Simulation summary

ordered Rb$_{0.5}$K$_{0.5}$Cl [#123], Sr$_{\mathrm{K}}$, on 1 of 8 sublattice sites
functional: AM05
remark: doubtful: the moment doesn't fit the electron count, so bands are partly filled on this k-mesh
net spin moment of the cell: 0.750 μB
largest spin moment on one atom: 0.148 μB

AgAu$_{2}$Pt$_{3}$ [#5]
functional: DFT-r2SCAN
energy of formation: 0.0 eV/atom

ordered Ga$_{0.5}$Al$_{0.5}$As$_{0.5}$Sb$_{0.5}$ [#160], neutral Ga$_{\mathrm{Sb}}$, supercell of 28 atoms
functional: DFT-PBE
remark: doubtful
net spin moment of the cell: 0.118 μB
largest spin moment on one atom: 0.016 μB

FeB-type HfSi [#62], (010) facet, 3.8 Å thick film
functional: DFT-PBE
remark: doubtful
work function: 4.1 eV

marcasite FeTe2 [Pnnm], (010) surface, 6.2 Å film
functional: DFT-PBEsol
remark: doubtful
mean distance to the nearest neighbour: 2.461 Å
distance between the film's outermost nuclei: 4.992 Å
shortest distance between two atoms: 2.428 Å

cubic Sn$_{3}$Y
functional: PET-OMAD-S (machine-learned potential)
energy of formation: -0.5 eV/atom
experimental value: formation enthalpy = -209.2 kJ/mol (calorimetry)

La4Al3GaO12 [R-3]
functional: DFT-PBEsol
volume: 11 Å³/atom

BrSSb [#62], As$_{\mathrm{S}}$, on 1 of 8 sublattice sites
functional: PBE+D3(BJ)
lattice constant a: 8.249 Å
lattice constant b: 3.930 Å
lattice constant c: 9.703 Å
mean distance from the doped site to its 3 nearest neighbours: 2.728 Å
change in volume per atom: 0.609 %

As$_{2}$Ga$_{3}$Sb [#156]
functional: DFT-PBE
lattice constant a: 4.186 Å
lattice constant c: 20.54 Å

ordered Ge$_{0.5}$Si$_{0.5}$O$_{2}$ [#12], (100) facet, 8.7 Å thick film
functional: DFT-PBEsol
ionization energy: 6.4 eV

ordered Hf$_{0.5}$Zr$_{0.25}$Ti$_{0.25}$O$_{2}$ [#111]
functional: DFT-PBE
remark: doubtful: the cell and its end members may not have kept one structure
energy of mixing from HfZrO4 and HfTiO4 in the Pban structure: -7.548 meV/atom

O$_{2}$SrZr [#160]
functional: DFT-PBEsol
lowest optical phonon at the zone centre (negative if imaginary): 90.50 cm⁻¹

AgAlSSe [#24]
functional: WC
mean electron mass: 0.16 m_e

ordered Al$_{0.5}$In$_{0.5}$B$_{3}$N$_{2}$P$_{2}$ [#6]
functional: optB88-vdW
remark: doubtful: it includes the strain energy of another functional's geometry
energy of mixing from InB3N2P2 and AlB3N2P2 in the P21/m structure: 20.40 meV/atom

In5Al3P2Sb6 [Pm], neutral F interstitial, 32-atom cell, from the pure elements
functional: DFT-PBEsol
defect formation energy: -2.7 eV

Li2ScAg2 [C2/m], (110) surface, 10.4 Å film
functional: DFT-PBEsol
calculated band gap: 0.0 eV

VSiC2 [P3m1], (11-20) surface, 7.8 Å film
functional: DFT-PBEsol
mean distance to the nearest neighbour: 1.858 Å
distance between the film's outermost nuclei: 6.441 Å
shortest distance between two atoms: 1.795 Å

w-BN [P63mc], (11-20) surface, 3.8 Å film
functional: HSE06@PBE
calculated band gap: 3.6 eV
experimental value: bulk BN (hexagonal, P63/mmc): band gap = 5.9 eV

CoCuNi [#156]
functional: DFT (LDA)
density of states within about 0.4 eV of the Fermi level: 1.114 states/eV per atom
spin polarisation near the Fermi level: -57.09 %
largest spin moment on one atom: 1.535 μB

ordered NaReAs$_{0.5}$P$_{0.5}$ [#99], (001) biaxial strain, ε$_{∥}$ = +3%
functional: rSCAN
density of states within about 0.4 eV of the Fermi level: 0.524 states/eV per atom

Cs$_{2}$HgSTe [#26]
functional: DFT-PBEsol
volume: 41 Å³/atom

O$_{2}$W [#160], nanosheet, 1 layer thick
functional: PBE+D3(BJ)
calculated band gap: 1.4 eV

Al$_{3}$AsGa$_{3}$P$_{5}$ [#156], neutral v$_{\mathrm{Ga}}$ (site 3 of 3), 36-atom supercell, referenced to the pure elements
functional: DFT (LDA)
remark: doubtful: it includes the strain energy of another functional's geometry
defect formation energy: 4.5 eV

chalcostibite-type CuSbSe$_{2}$, (010) facet, 10.1 Å thick film
functional: DFT-HSE06
calculated band gap: 1.2 eV
experimental value: bulk CuSbSe2 (Pnma): band gap = 1.09 eV

BPS3O [P1, no. 1]
functional: DFT-PBEsol
mean electronic relative permittivity: 5.581
long-wavelength refractive index (mean over directions): 2.362

C$_{5}$Ta$_{2}$Zr$_{3}$ [#166], (100) facet, 11.2 Å thick film
functional: DFT-PBE
mean distance to the nearest neighbour: 2.174 Å
distance between the film's outermost nuclei: 10.38 Å
shortest distance between two atoms: 2.027 Å

ordered Si$_{0.5}$Sn$_{0.5}$ [#187], (0001) facet, 20.9 Å thick hydrogen-passivated film
functional: DFT-r2SCAN
distance between the film's outermost nuclei other than H: 18.08 Å
shortest distance between two atoms other than H: 2.368 Å

bcc Fe, (111) facet, 12.2 Å thick film
functional: PW91
net moment: 2.5 μB/atom

wurtzite SZn, (10-10) facet, 10.0 Å thick film
functional: WC
electron affinity: 3.9 eV
experimental value: SZn (cubic, F-43m): electron affinity = 3.9 eV (298 K)

InPd$_{2}$Sb [#51], (100) facet, 7.9 Å thick film
functional: DFT-PBE
density of states within about 0.2 eV of the Fermi level: 0.454 states/eV per atom

ordered Mg$_{0.25}$Cd$_{0.5}$Zn$_{0.25}$Te [#38], Bi$_{\mathrm{Te}}$ (next to 2 Cd, 1 Mg and 1 Zn), on 1 of 16 sublattice sites
functional: DFT-r2SCAN
remark: doubtful: the moment doesn't fit the electron count, so bands are partly filled on this k-mesh
net spin moment of the cell: 0.752 μB
largest spin moment on one atom: 0.135 μB

O$_{4}$SiZn$_{2}$ [#55]
functional: SevenNet-0 (machine-learned potential)
bulk modulus: 153 GPa